DFT results

Task: estimate the Stillinger-Weber (force field) result for HgCd5Se2Te4 (space group P3m1).
Answer: lowest optical phonon at the zone centre (negative if imaginary) 24.65 cm⁻¹

Task: estimate the MACE-MPA-0 (machine-learned potential) result for TaAl3O7 (space group C2221, no. 20).
Answer: lowest optical phonon at the zone centre (negative if imaginary) -251.8 cm⁻¹

Task: estimate the DFT-PBE result for AlB2N3 (space group Cm, no. 8) (+1% uniaxial strain parallel to [001]).
Answer: lowest optical phonon at the zone centre (negative if imaginary) 158.2 cm⁻¹ and mean electronic relative permittivity 4.826

Q: What does DFT-PBE give for TlScTe2 (space group P4/mmm)?
A: The lowest optical phonon at the zone centre (negative if imaginary) is -132.9 cm⁻¹.

Q: What does revPBE give for Ag3Zn (space group Cmmm, no. 65)?
A: The lowest optical phonon at the zone centre (negative if imaginary) is 43.86 cm⁻¹.

Q: What does DFT-PBE give for SrCaTi2O6 (space group I-42m)?
A: The lowest optical phonon at the zone centre (negative if imaginary) is -141.2 cm⁻¹.

Q: What does DFT-PBE give for strontium nitride chloride (Sr2NCl) (space group R-3m, no. 166) ((0001) in-plane biaxial strain of -4.5%, no out-of-plane cell relaxation)?
A: The lowest optical phonon at the zone centre (negative if imaginary) is 115.8 cm⁻¹.

Task: estimate the MACE-MPA-0 (machine-learned potential) result for bismuth oxyselenide (Bi2O2Se) (space group I4/mmm, no. 139) ((001) in-plane biaxial strain of +1.6%, no out-of-plane cell relaxation).
Answer: lowest optical phonon at the zone centre (negative if imaginary) -44.21 cm⁻¹

Task: estimate the DFT-PBEsol result for AlIn2As3 (space group P3m1, no. 156) (fixed In2AlP3 cell).
Answer: lowest optical phonon at the zone centre (negative if imaginary) 24.69 cm⁻¹

Q: What does PET-MAD-S 1.6 (machine-learned potential) give for InGaPSb (space group P3m1)?
A: The lowest optical phonon at the zone centre (negative if imaginary) is 45.41 cm⁻¹.

Q: What does DFT-PBEsol give for InGaAl2N4 (space group P3m1)?
A: The lowest optical phonon at the zone centre (negative if imaginary) is 82.63 cm⁻¹.

Q: What does PBE+D3(BJ) give for Janus SnSSe?
A: The lowest optical phonon at the zone centre (negative if imaginary) is 142.6 cm⁻¹.

Q: What does MACE-MPA-0+D3(BJ) (machine-learned potential) give for InSbSe2Te (space group R3m) (+1% biaxial strain in the (0001) plane)?
A: The lowest optical phonon at the zone centre (negative if imaginary) is 42.23 cm⁻¹.

Q: What does DFT (r2SCAN) give for gamma-CuBr (space group F-43m) (+2% uniaxial strain along [111])?
A: The lowest optical phonon at the zone centre (negative if imaginary) is 130.6 cm⁻¹.

Q: What does DFT-PBEsol give for w-boron nitride (space group P63mc, no. 186)?
A: The lowest optical phonon at the zone centre (negative if imaginary) is 468.1 cm⁻¹, the mean electronic relative permittivity is 4.644, the long-wavelength refractive index (mean over directions) is 2.155 and the birefringence (extraordinary less ordinary index) is 0.037.
Measurements on BN (hexagonal layered (hBN), P63/mmc) find a size of the birefringence of 0.9 (single crystal, at 250 nm, optically negative, imaging spectroscopic ellipsometry). Measurements on BN (zincblende, F-43m) find an electronic permittivity of 4.5 and a refractive index of 2.117 (nominally at 540-590 nm).

Q: What does MACE-MPA-0 (machine-learned potential) give for Cd3BiPAs2 (space group P-6m2)?
A: The lowest optical phonon at the zone centre (negative if imaginary) is 17.62 cm⁻¹.

Task: estimate the PET-MAD-S 1.6 (machine-learned potential) result for Pb2SbI (space group P3m1, no. 156).
Answer: lowest optical phonon at the zone centre (negative if imaginary) 46.96 cm⁻¹

Q: What does rigid-ion Morse (force field) give for TiMg4SiO8 (space group P3m1, no. 156)?
A: The lowest optical phonon at the zone centre (negative if imaginary) is 69.69 cm⁻¹.

Q: What does PBEsol+D3 give for Cd2CaAs2 (space group P-3m1, no. 164) ((0001) in-plane biaxial strain of -1.5%, no out-of-plane cell relaxation)?
A: The lowest optical phonon at the zone centre (negative if imaginary) is 70.22 cm⁻¹.

Q: What does PET-OMat-S (machine-learned potential) give for tin difluoride (SnF2) (space group P41212, no. 92) (-1.6% uniaxial strain parallel to [100])?
A: The lowest optical phonon at the zone centre (negative if imaginary) is 35.59 cm⁻¹.

Task: estimate the DFT (r2SCAN) result for ZnHgSeTe (space group P3m1, no. 156).
Answer: lowest optical phonon at the zone centre (negative if imaginary) 25.04 cm⁻¹

Task: estimate the DFT-PBEsol result for rammelsbergite (NiAs2) (space group Pnnm) (+1.2% uniaxial strain along [010]).
Answer: lowest optical phonon at the zone centre (negative if imaginary) 117.0 cm⁻¹

Q: What does DFT-PBEsol give for a two-dimensional structure of ordered GaSe0.5S0.5 (+4.5% in-plane biaxial strain)?
A: The lowest optical phonon at the zone centre (negative if imaginary) is 60.04 cm⁻¹.

Task: estimate the DFT (r2SCAN) result for niobium monohydride (NbH) (space group I4/mmm, no. 139) (remark: doubtful).
Answer: lowest optical phonon at the zone centre (negative if imaginary) -249.6 cm⁻¹